Computed values

Calculations on In2AlGaP2As2 (space group Pm, No. 6) (m/n superlattice, m = 1, n = 1) with DFT-PBE yield a density of 4.467 g/cm³, a mean distance to the nearest neighbour of 2.470 Å, a lattice constant a of 7.157 Å, a lattice constant b of 4.133 Å, a lattice constant c of 7.167 Å and a β of the conventional cell of 109.4 °.
With DFT-PBEsol, we obtain for InGaSe2 (space group Pmn21) a density of 6.037 g/cm³, a mean distance to the nearest neighbour of 2.560 Å, a lattice constant a of 3.981 Å, a lattice constant b of 10.60 Å, a lattice constant c of 4.463 Å and a mean distance from Se to its 3 nearest neighbours of 2.595 Å.
Calculations on anatase TiO2 (space group I41/amd, No. 141) with DFT-PBEsol yield a density of 3.896 g/cm³, a mean distance to the nearest neighbour of 1.930 Å, a lattice constant a of 3.773 Å, a lattice constant c of 9.564 Å and a mean distance from Ti to its 6 nearest neighbours of 1.948 Å. Measurements on it find a density of 3.9 g/cm³ (anatase) and a = 3.784, c = 9.515 Å (298 K, diffraction).
With DFT-PBEsol, we obtain for ScInO3 (space group P-3m1) (2 + 2 superlattice) a density of 5.929 g/cm³, a mean distance to the nearest neighbour of 2.125 Å, a lattice constant a of 3.376 Å, a lattice constant c of 11.79 Å, a mean distance from Sc to its 7 nearest neighbours of 2.232 Å and a mean distance from In to its 7 nearest neighbours of 2.284 Å.